Compound	Space group	System	Functional	Remark	Result	measured
NbVO2(AsO4)2	P4/n	-	HSE06	-	computed least direct gap 3.60 eV; computed band gap with spin-orbit coupling 3.54 eV	-
W3Sb2O12	P-3m1	-	r2SCAN	-	formation energy -2.0 eV/atom	-
CuMg4Zn12Be2AlTe20	I-4	-	r2SCAN	-	bulk modulus 47 GPa	-
CaZr2N3	P-3m1	-	r2SCAN	-	shear modulus 147 GPa; Young's modulus 354 GPa	-
ordered Hf0.5Zr0.5O2	P-1	-	HSE06	-	computed least direct gap 5.44 eV; computed band gap with spin-orbit coupling 5.38 eV	-
FeNi2Pd3	Cmmm	(131) facet	r2SCAN	-	surface energy 1.7 J/m2	-
Zr2TaSi2	Cmmm	-	r2SCAN	-	formation energy -0.8 eV/atom	-
Co2NiSi6	Immm	-	r2SCAN	-	volume 13 Å³/atom	-
Hf2ZrOs4Ir2Al2Si	P-3m1	-	r2SCAN	-	bulk modulus 248 GPa	-
K3TlNbO3F3	R3c	-	DD-r2SCANH with spin-orbit coupling	-	excess of the least direct gap over the band gap by DD-r2SCANH 0.00 eV	-
FeAlN	P4/nmm	-	r2SCAN	the magnetic order is undecided	magnetic moment 1.0 μB/atom	-
V4Al2CN	P-3m1	-	r2SCAN	-	volume 12 Å³/atom	-
Li4CuGa2SbS8	P-42m	-	r2SCAN+rVV10	-	volume 20 Å³/atom	-
MgPd3TlSb	P3m1	(11-20) facet	r2SCAN	on (11−20), nearest to Mg and Pd	barrier to splitting gaseous H2O in r2SCAN 0.05 eV; barrier to splitting adsorbed H2O in r2SCAN 0.90 eV; transition-state energy for splitting H2O in r2SCAN 0.05 eV; energy of H2O's fragments side by side in r2SCAN -0.86 eV	-
LiMgScNb6O11	P21/m	-	r2SCAN	-	formation energy -2.7 eV/atom	-
Lu5Ir4Ge10	P4/mbm	(110) surface, another cut	r2SCAN	-	surface energy 1.4 J/m2	-
CsLaTe4	P4/nbm	-	r2SCANh	-	volume 40 Å³/atom	-
Co4NbTe4	I4/m	no spin	r2SCAN	-	density 8.15 g/cm³; cohesive energy 3.78 eV/atom; states at Fermi level 1.071 per eV per atom	-
CeThO4	P-3m1	(01-14) facet	r2SCAN+rVV10	-	surface energy 1.3 J/m2	-
Ca3AsN	Pnma	(100) surface	r2SCAN	-	surface energy 0.9 J/m2	-
Ba2TiO4	I4/mmm	-	r2SCAN	-	volume 15 Å³/atom	Ba2TiO4 (P21/c): volume 17.65 Å³/atom (diffraction)
Ni3InSnS2	R-3m	-	r2SCAN	-	formation energy -0.4 eV/atom	-
Ti2NbN3	P4/nmm	-	r2SCAN	-	bulk modulus 304 GPa	-
TmCuO2	P63/mmc	-	r2SCAN	4f levels left out	computed band gap 2.9 eV	-